Compound	Symmetry	Case	Functional	Remark	Result	measured
K2NiF4-type barium orthoplumbate	-	-	an optimally tuned hybrid with spin-orbit coupling	-	calculated band gap 2.8 eV	optical gap = 1.45 eV (from a Tauc plot, at an unstated temperature, by diffuse reflectance, on a powder)
Mg4ZnO5	I4/m	no spin	r2SCAN	-	volume 9 Å³/atom	-
CuMnO2(OH)2	Pm	-	r²SCAN+rVV10	the magnetic order is undecided	largest atomic moment 2.42 μB; magnetisation 0.37 T; lead of parallel spins over the best other order -62 meV per magnetic atom	-
In4SnTeBr4	Imm2	-	an optimally tuned hybrid (PBE-based, with a spin-orbit correction)	-	calculated excess of the least direct gap over the band gap, by the optimally tuned hybrid 0.23 eV	-
SrScCl₅	I4/mmm, #139	-	r2SCAN	-	energy of formation -2.5 eV/atom	-
KNbO3	Amm2	-	HSE06	-	calculated band gap 3.4 eV	-
CaAg₂GeS₄	I222, #23	-	r2SCAN	-	energy of formation -0.8 eV/atom	-
YMn₂O₄	P2/m, #10	-	r²SCAN+U	-	largest atomic moment 3.96 μB; magnetisation 0.00 T; lead of parallel spins over the best other order -42 meV per magnetic atom	-
cesium chromium trichloride	I4/mmm, #139	-	r2SCAN	-	net moment 0.0 μB/atom	-
LiPtF6	R-3	-	r2SCAN	-	calculated band gap 0.0 eV	-
Tm₂NiAs₂	P6₃/mmc, #194	-	PBE	-	density 9.06 g/cm³; energy above competing phases 10 meV/atom; states at Fermi level 0.27 per eV per atom	-
tungstic oxide	Pna2₁, #33	-	r²SCAN+D4	-	density 7.30 g/cm³	WO3 (monoclinic, P21/c): density = 7.2 g/cm³
FeZr2S4	Cm	-	r2SCAN	-	density 4.36 g/cm³; energy above competing phases 25 meV/atom; cohesive energy 5.49 eV/atom	-
K₃Cr₄F₁₂	Pmm2, #25	-	r²SCAN+U	-	largest atomic moment 3.17 μB; magnetisation 0.64 T; lead of parallel spins over the best other order 7.8 meV per magnetic atom	-
RbAgSe	P4/nmm, #129	element: Ag	PBEsol, harmonic	-	lowest optical phonon at Γ (negative if imaginary) by PBEsol 33 cm⁻¹; highest phonon at Γ without the LO shift by PBEsol 137 cm⁻¹; lowest phonon among the waves that double the cell (negative if imaginary) by PBEsol 20 cm⁻¹; most imaginary phonon (negative, or 0 if there is none) by PBEsol 0 cm⁻¹; top of the phonon spectrum by PBEsol 149 cm⁻¹; mean phonon frequency by PBEsol 85 cm⁻¹	-
SrLu₂Al₂O₇	I4/mmm, #139	-	PBE0	-	calculated least direct gap 7.04 eV; density 7.71 g/cm³	-
Cs12Ag6F19	P1	bands: r2scan	constrained RPA (on r²SCAN's bands without spin)	-	repulsion U in the frontier d bands by constrained RPA 2.6 eV; ratio U/W of the frontier d bands by constrained RPA 29.28; ratio of the cost of moving an electron between two ions to its orbitals' spread by hopping 29.73	-
YGa₂	Fd3̄m, #227	-	r2SCAN	-	net moment 0.0 μB/atom	-
Na₂ZnAc₂S₅	P3m1, #156	-	r²SCAN+rVV10	-	energy of formation -1.8 eV/atom	-
RbHgF₄	I4₁/a, #88	-	r2SCAN	-	density 5.87 g/cm³; cohesive energy 2.70 eV/atom	-
NiU3O10	P-1	-	r²SCAN+U	-	density 7.70 g/cm³; energy above competing phases -19 meV/atom	-
aluminum arsenite	R3̄, #148	-	r²SCAN+rVV10	-	net moment 0.0 μB/atom	-
zircon-type yttrium chromate(V)	-	-	PBEsol	-	width W of the frontier d bands 1.09 eV; strongest hopping in the frontier d bands 0.088 eV; spread of the frontier d orbitals' levels 0.04 eV	-
Cr₃FeP₄	P2₁, #4	-	r2SCAN	-	calculated band gap 0.0 eV	-